DFT results

| Compound | Space group | Case | Theory | Remark | Ionisation energy [eV] | experimental value |
|---|---|---|---|---|---|---|
| GeSb2Te4 | R3m | sheet, 1 layer | rev-vdW-DF2 | doubtful | 5.3 | - |
| Ge2SeS | - | sheet | HSEsol | - | 4.6 | - |
| MgSnN2(11-20) surface | R3m | 10.1 Å thick film | DFT-LDA | - | 5.2 | - |
| Ga2NP(11-20) surface | P3m1 | 3.5 Å thick film | r2SCAN meta-GGA | - | 5.7 | - |
| Mg3Zn2HgO6(100) surface | C2 | 9.8 Å thick film | DFT (PBE) | - | 5.9 | - |
| wurtzite MgTe(10-10) surface | P6_3mc | 4.0 Å thick film | PBE+D3(BJ) | - | 5.8 | - |
| SiP | - | isolated sheet | DFT (PBEsol) | - | 5.8 | - |
| 3R-GaSe | - | isolated sheet, 4-layer | DFT-LDA | doubtful | 5.5 | GaSe (P-6m2): ionisation energy 5.4 eV (ultraviolet photoemission in ultrahigh vacuum) |
| InI(001) surface | Cmcm | 7.0 Å thick film | DFT (PBE) | - | 5.3 | - |
| ordered Zr0.5Hf0.5O2(010) surface | P2_1/m | 6.9 Å thick film | HSE06@PBE | - | 8.1 | - |
| 4H-SiC(10-10) surface | P6_3mc | 10.7 Å layer with hydrogen surface passivation | HSE06@PBE | - | 5.6 | - |
| wurtzite InSb(11-20) surface | P6_3mc | 7.0 Å thick film | DFT-LDA | - | 5.0 | InSb (F-43m): ionisation energy 4.8 eV (photoemission threshold) |
| beta-ZrNCl | - | isolated sheet, 2-layer | vdW-DF-C09 | - | 6.6 | - |
| alpha-Ga2O3 | R-3c | (0001) surface, 6.7 Å film | DFT (PBEsol) | - | 7.2 | - |
| InSc2N3(010) surface | Immm | 9.1 Å thick film | DFT-LDA | - | 4.4 | - |
| α-cristobalite SiO2 | P41212 | (001) surface, 8.9 Å film | DFT-LDA | - | 8.4 | SiO2 (amorphous): ionisation energy 9.4 eV |
| Ge4H | - | sheet, with Br for the outermost H | DFT (PBEsol) | - | 5.4 | - |
| BN | P-6m2 | isolated sheet, 1-layer | HSE06@PBE | - | 6.6 | - |
| SnSiO4 | C2221 | (110) surface, 5.1 Å film | r2SCAN meta-GGA | - | 8.6 | - |
| BiSb3Se3Te3 | - | neutral vacant Se site (Va_Se) (next to 1 Bi and 5 Sb) in a sheet, 20-atom supercell | DFT (PBE) | doubtful | 4.5 | - |
| CeZrO2S2 | R3m | isolated sheet, 1-layer | PBE+D3(BJ) | doubtful | 7.3 | - |
| ordered In0.5Ga0.5Se | P3m1 | isolated sheet, 3-layer | DFT-LDA | doubtful | 5.4 | - |
| PdSeS(100) surface | Pca2_1 | 5.8 Å thick film | DFT (PBE) | - | 5.4 | - |
| ZrPtS2Se2 | Pm | isolated sheet, 1-layer | DFT-LDA | doubtful | 5.4 | - |